Simulation summary

As measured, ZnGeAs2 (I-42d) at ambient pressure has a highest zone-centre phonon of 276 cm⁻¹ (room-temperature micro-Raman). With r2SCAN, we obtain for chalcopyrite ZnGeAs2 [I-42d] (at 2 GPa) (remark: without LO-TO splitting) a highest optical phonon frequency at Γ of 281 cm⁻¹.

With r2SCAN, we obtain for CsCdTlCl6 [P312] (biaxially strained by +0.75% in the (0001) plane) (remark: without LO-TO splitting) a highest optical phonon frequency at Γ of 246 cm⁻¹.

Calculations on TiV2Ga3 [Cmmm] with LDA (remark: without LO-TO splitting) yield a highest optical phonon frequency at Γ of 321 cm⁻¹.

Calculations on LaNiBi [P63/mmc] (lattice fixed to that of LaNiSb) with PET-OMat-S (machine-learned potential) (remark: without LO-TO splitting) yield a highest optical phonon frequency at Γ of 215 cm⁻¹.

With EAM (force field), we obtain for NiAgCu3 [Imm2] (biaxially strained by +3% in the (001) plane) (remark: without LO-TO splitting) a highest optical phonon frequency at Γ of 240 cm⁻¹.

Calculations on Ga2AlBN4 [P-42m] (biaxially strained by +1.5% in the (001) plane) with r2SCAN (remark: without LO-TO splitting) yield a highest optical phonon frequency at Γ of 754 cm⁻¹.

With r2SCAN, we obtain for Ba3Sc4O9 [R-3] (remark: without LO-TO splitting) a highest optical phonon frequency at Γ of 724 cm⁻¹.

With HSE06, we obtain for SrRh2As2 [I4/mmm] (remark: without LO-TO splitting) a highest optical phonon frequency at Γ of 256 cm⁻¹.

With PET-OMAD-S (machine-learned potential), we obtain for TaS [P-6m2] (remark: without LO-TO splitting) a highest optical phonon frequency at Γ of 362 cm⁻¹.

Calculations on ordered W0.4Mo0.6 [I4/mmm] with SevenNet-0 (machine-learned potential) (remark: without LO-TO splitting) yield a highest optical phonon frequency at Γ of 187 cm⁻¹.

Calculations on Mn2IrSn [F-43m] with PET-OMat-S (machine-learned potential) (remark: not the ground state; without LO-TO splitting) yield a highest optical phonon frequency at Γ of 200 cm⁻¹.

Calculations on In2HgTe2 [P21/m] with PET-OMat-S (machine-learned potential) (remark: without LO-TO splitting) yield a highest optical phonon frequency at Γ of 118 cm⁻¹.